Calculated properties

Formula; Space group; System; lab value; Method; Remark; E_form [eV atom⁻¹]
Al2GaP2As; Imm2; -; -; PBEsol; -; -0.47
CdZnW2O8; P2; -; -; LDA; -; -2.37
YAl3N4; Pmmm; -; -; LDA; doubtful: it includes the strain energy of another functional's geometry; -1.43
Sc6InGa2N9; P-31m; -; -; LDA; doubtful: it includes the strain energy of another functional's geometry; -1.63
InAl3O6; R3; -; -; PBE; -; -2.56
YScSi3N4O3; Cmm2; -; -; r2SCAN; doubtful: it includes the strain energy of another functional's geometry; -2.29
Ti3Pb; P6_3/mmc; -; -; r2SCAN; -; -0.12
CoNi2Si6; Immm; -; -; MACE-MPA-0 (machine-learned potential); -; -0.42
η-AuSn4; Ccce; -; AuSn4 (Aea2): formation enthalpy -39.5 kJ/mol (solution calorimetry); PBEsol; -; -0.13
Ga4Sb3As; P-43m; -; -; PBE; -; -0.19
SbPO4; P21/m; -; -; PBE+D3; doubtful: it includes the strain energy of another functional's geometry; -1.70
beta-Sn3N4; P63/m; -; -; PET-OMAD-S+D3(BJ) (machine-learned potential); -; 0.13
Ba4F4ICl3; I4mm; -; -; PBE; doubtful: it includes the strain energy of another functional's geometry; -3.18
In4Se3S; C2/m; sheet, 1L nanosheet; -; r2SCAN+D4; doubtful: it includes the strain energy of another functional's geometry; -0.64
Nb4CrN5; I4/mmm; -; -; PBEsol; not the ground state; -1.04
Sn5SiGe6; P31m; -; -; PET-OMat-S (machine-learned potential); -; 0.04
SnGeSi8; P1; -; -; PBEsol; -; 0.04
TiV2WO10; Pmn2_1; -; -; PBEsol; doubtful: it includes the strain energy of another functional's geometry; -2.38
Co2NiRuSi8; Pmm2; -; -; MACE-MPA-0 (machine-learned potential); -; -0.42
Na2LiN3O6; Imm2; -; -; PBEsol; doubtful: it includes the strain energy of another functional's geometry; -0.95
HfSnGeSiO8; P-1; -; -; PBE; -; -2.18
BiSc3Se2S4; -; sheet; -; PBE+SOC; doubtful: it includes the strain energy of another functional's geometry; -1.39
GeBi2Te4; R3m; -; GeBi2Te4 (R-3m): formation enthalpy -114 kJ/mol; RPBE; doubtful: it includes the strain energy of another functional's geometry; -0.17
In2Al3P4As; Imm2; -; -; PET-OMat-S (machine-learned potential); -; -0.45